Computed values

Compound  Space group  System  Functional  Remark  Result  lab value
C4 Hf2 Nb1 Ta1  C2/m, No. 12  Hf-site Y (YHf) (site 3 of 3), 25% Y  r²SCAN  -  a-axis lattice constant 21.42 Å; lattice parameter b 3.234 Å; cell length c 5.616 Å; average of the 6 shortest interatomic distances from the doping site 2.415 Å; ΔV/V (per-atom volumes) 2.894 %  -
HfZrSi2O8  I-4  P substituting for O (site 1 of 2), 1 in 16  GGA-PBE  -  total magnetization of the cell 1 μB; maximum local spin moment 0.268 μB  -
Ge2Si  I4/mmm  sheet, 2 layers  rev-vdW-DF2  doubtful  density of states within about 0.2 eV of the Fermi energy 0.372 states/eV per atom  -
Ge1 Hf1 O8 Sn2  Cmm2, No. 35  neutral Sn monovacancy (VSn) (site 2 of 2), 24-atom cell  LDA  -  average outward movement of the atoms coordinating the defect site 0.151 Å; maximum host-atom displacement 0.374 Å  -
InAlGa2Sb4  Pmm2  -  GGA-PBE  -  a-axis lattice constant 4.464 Å; lattice parameter b 8.941 Å; cell length c 6.338 Å  -
rocksalt AlAs  Fm-3m, No. 225  -  GFN1-xTB (tight binding)  -  average volume per atom 16.5 Å^3/atom  AlAs (F-43m): volume 22.67 Å³/atom (diffraction)
Mo3 S6 Se2 Ti1  Cm, No. 8  -  PET-MAD-S 1.6+D3(BJ) (machine-learned potential)  -  bulk modulus 42 GPa  -
NbMn  Cmmm  (010) surface, 6.7 Å film  LDA  doubtful: it includes the strain energy of another functional's geometry  surface energy per unit area 2.58 J/m2  -
wurtzite HgTe(10-10) surface  P6_3mc, No. 186  15.9 Å film  GGA-PBEsol  -  ionization potential 4.86 eV  HgTe (F-43m): ionisation energy 5.5 eV (photoelectric threshold)
3C-SiC(110) surface  F-43m, No. 216  9.3 Å film, hydrogen-capped  LDA  doubtful: it includes the strain energy of another functional's geometry  γ (relative to bulk and molecular H2) -0.181 J/m2  -
RuCuAl2  P4/mmm  (110) surface, 8.7 Å film  LDA  -  density of states within about 0.2 eV of the Fermi energy 0.439 states/eV per atom  -
Li1 Na1 O6 Ta2  R3, No. 146  -  LDA  doubtful  harmonic average of the effective mass of holes over crystal directions 2.180 m₀  -
TaCuS2  P63mc  V substituting for Ta, 1 in 8  revPBE  doubtful: it includes the strain energy of another functional's geometry  substitution energy 0.31 eV  -
Bi1 Nb1 Se4  Pmn2_1, No. 31  -  LDA  doubtful: it includes the strain energy of another functional's geometry  E_form -0.48 eV per atom  -
Hf3Si3N8  R3  -  HSE06@PBE  -  calculated largest gap near E_F 4.023 eV; calculated gap between the highest occupied and lowest unoccupied levels 4.023 eV  -
Al1 As2 Ga2 Sb1(010) surface  Imm2, No. 44  10.3 Å film  HSEsol  -  calculated smallest valence-to-conduction band gap at the same k-point 1.554 eV  -
Cu2 Pd5(100) surface  C2/m, No. 12  10.9 Å film  WC  doubtful: it includes the strain energy of another functional's geometry  surface energy per unit area 1.84 J/m2  -
Al1 As1 In1 P1  P3m1, No. 156  neutral antisite Al on the In sublattice (AlIn), 36-atom cell, from the pure elements  GGA-PBEsol  -  energy of formation -0.71 eV  -
Br2 Cd1 Hg1 I2  P-4m2, No. 115  I-site Se (SeI), 1 in 8  PBE+D3(BJ)  -  a-axis lattice constant 4.287 Å; cell length c 11.74 Å; average of the 2 shortest interatomic distances from the doping site 2.613 Å; ΔV/V (per-atom volumes) -1.826 %  -
zincblende GaP(110) surface  F-43m, No. 216  9.7 Å film  revPBE  -  ionization potential 5.31 eV  ionisation energy 6.01 eV ((110) face)
MoSSe  P63mc  sheet, 1 layer  HSE06@PBE  doubtful  ionization potential 5.42 eV  -
Hf1 O2  -  thin (100)-oriented layer, about 12 Å thick, with S for the outermost O  LDA  -  ionization potential 6.68 eV  -
Cs1 Li1 Mo1 O4  F-43m, No. 216  Li-site Mg (MgLi), 1 in 4  HSE  doubtful  total magnetization of the cell 1 μB  -
Ag1 Li1  -  thin (001)-oriented layer, about 9 Å thick, with Pd for the outermost Ag  GGA-PBE  doubtful  density of states within about 0.2 eV of the Fermi energy 0.275 states/eV per atom  -